DFT results

r²SCAN gives BaZr$_{2}$Al$_{2}$O in P4/mmm a shear modulus of 49 GPa and a Young's modulus of 120 GPa. HSE06 predicts that LaBS$_{3}$ in Pna2$_{1}$ has a calculated least direct gap of 3.49 eV. In experiments on it, the band gap is 3.18 eV.